When cubic barium zirconium oxide (ε_[111] = +2%, uniaxial) is calculated with PBEsol, the a-axis lattice constant is 4.196 angstrom, the ρ_calc is 6.219 g/cm³, the ⟨dNN⟩ is 2.267 angstrom, the smallest first-neighbour distance of barium is 2.942 angstrom, the longest Ba–X distance (X = first-shell neighbor) is 2.992 angstrom and the average lateral strain is -0.538 %. Experiment gives unstrained BaZrO3 (Pm-3m) a = 4.19 Å. Experiment gives unstrained BaZrO3 (cubic, Pm-3m) a density of 6.26 g/cm³ (theoretical (X-ray) density).

When CoPbH3 (Cmcm) (-1.2% biaxial strain in the (010) plane) is calculated with r2SCAN+rVV10, the volume is 11.0 Å3/atom.

When Re3B (Cmcm) (-1% biaxial strain in the (001) plane) is calculated with r²SCAN, the volume is 12.2 Å3/atom. As measured, unstrained Re3B (Cmcm) has a volume of 12.21 Å³/atom (diffraction).

When TaP (P-6m2) is calculated with PBEsol, the volume is 15.5 Å3/atom.

When MgCr4O8 (F-43m, #216) ((001) in-plane biaxial strain of +1%) is calculated with PBE, the magnetic moment per atom is 0.77 Bohr magnetons per atom.

When Ga4P3As (Cm, #8) is calculated with PBE, the smallest first-neighbour distance of phosphorus is 2.372 angstrom and the longest P–X distance (X = first-shell neighbor) is 2.405 angstrom.

When Rb2ClBr (P4/mmm) (+1.5% biaxial strain in the (001) plane) is calculated with HSE06@PBE, the calculated band-gap energy is 5.14 eV.

We ran PBE on germanium(IV) oxide (C2/c, #15) ((001) in-plane biaxial strain of -0.8%) and found that its volume is 16.3 Å3/atom. As measured, unstrained GeO2 (P42/mnm) has a volume of 9.23 Å³/atom (diffraction).

When cubic perovskite yttrium monoaluminate (at p = 15 GPa) is calculated with MACE-MPA-0+D3(BJ) (machine-learned potential), the volume is 9.4 Å3/atom. When YAlO3 (P63/mmc) at ambient pressure is measured, the volume is 12.34 Å³/atom (diffraction).

We ran PBEsol on tetragonal barium iron arsenide (ε_[001] = +0.8%, uniaxial) and found that its calculated band-gap energy is 0.00 eV. In experiments on unstrained BaFe2As2 (phase not stated), the band gap is 0 eV (a metal, no gap).

When NaZn2BO3F2 (R32) (at 5 GPa) is calculated with PBEsol, the volume is 11.3 Å3/atom.

When Ti4GeSi7 (C2, #5) (ε_[010] = -2.4%, uniaxial) is calculated with PBEsol, the a-axis lattice constant is 4.799 angstrom, the cell length b is 8.029 angstrom, the c lattice constant is 8.544 angstrom, the ρ_calc is 4.647 g/cm³, the ⟨dNN⟩ is 2.524 angstrom and the smallest first-neighbour distance of silicon is 2.494 angstrom.

We ran PBE0 on a freestanding sheet of plumbous oxide (+0.75% in-plane biaxial strain) and found that its valence band maximum below the vacuum level is 5.45 eV.

When Pt3Ni4Ge3Si (P3m1, #156) is calculated with r²SCAN, the calculated band-gap energy is 0.00 eV.

We ran WC on N-phase sodium metaniobate (+2.4% (0001) biaxial strain, out-of-plane dimension fixed) and found that its energy relative to the unstrained structure is 11.36 meV/atom and its ⟨σ∥⟩ (tension positive) is 5.833 GPa.

When WMoSe4 (P-6m2, #187) ((0001) in-plane biaxial strain of +1.2%) is calculated with PBE0@PBE, the calculated band-gap energy is 1.84 eV. Measurements on Mo0.5W0.5Se2 (monolayer, P63/mmc) find an optical gap of 1.65 eV (monolayer, 12 K, photoluminescence).

When Nb (Im-3m) is calculated with r²SCAN, the bulk modulus B is 178 GPa. As measured, Nb (Im-3m) has a bulk modulus of 170.3 GPa (bcc).

When BaSr2Sn3O6 (C2) (-3.6% biaxial strain in the (001) plane) is calculated with r²SCAN, the volume is 16.8 Å3/atom.

We ran HSE06@PBE on rutile tin(IV) oxide and found that its calculated band-gap energy is 3.01 eV. Measurements on SnO2 (P42/mnm) find a band gap of 3.7 eV (n-type).

When γ-Ge3N4 (Fd-3m) is calculated with HSE06@PBE, the calculated band-gap energy is 3.34 eV.

We ran r²SCAN on ErNbS4 (I-4m2, #119) (remark: doubtful: it includes the strain energy of another functional's geometry) and found that its enthalpy of formation is -1.38 eV/atom.

When a freestanding sheet of germanium(II) sulfide is calculated with HSE06, the E_vac − E_CBM is 3.11 eV.

When NiAs-type chromium monoselenide is calculated with PBE (remark: not the ground state), the density of states N(E) averaged over approximately EF ± 0.2 eV is 0.539 states/eV per atom, the Fermi velocity averaged over the Fermi surface is 3.376 10⁵ m/s, the spin polarization near the Fermi level is 39.68 % and the maximum local spin moment is 3.509 μB. Measurements on it find an ordered moment of 2.9 μB (powder, for Cr, in the basal plane, neutron diffraction).

When Cd2MgS2Se (Imm2) is calculated with PET-OMat-S (machine-learned potential), the enthalpy of formation is -0.87 eV/atom.

We ran WC on Mo2Pt (R32) and found that its calculated band-gap energy is 0.00 eV.

When MnZn3 (Pm-3m, #221) is calculated with MACE-MPA-0 (machine-learned potential) (remark: not the ground state), the bulk modulus B is 90 GPa.

We ran PBEsol on lithium orthoarsenate (Pmn21, #31) (ε_[001] = -1.2%, uniaxial) and found that its energy relative to the unstrained structure is 0.513 meV/atom and its uniaxial tensile stress (negative in compression) is -1.191 GPa.

We ran HSE06 on Ca2TiSnO6 (P4/mmm, #123) and found that its calculated band-gap energy is 4.43 eV.

When GeY2S4 (I-4m2) is calculated with PET-OMat-S (machine-learned potential), the volume is 23.8 Å3/atom.

When MgNiF4 (Cmmm) is calculated with PET-OMat-S (machine-learned potential), the lowest ω_opt(Γ) (< 0 if imaginary) is 47.70 cm⁻¹.

We ran PBEsol on PtPd3SiGe3 (Pm, #6) and found that its calculated band-gap energy is 0.00 eV.

When CoCuAl (F-43m) is calculated with SevenNet-0 (machine-learned potential), the bulk modulus B is 106 GPa.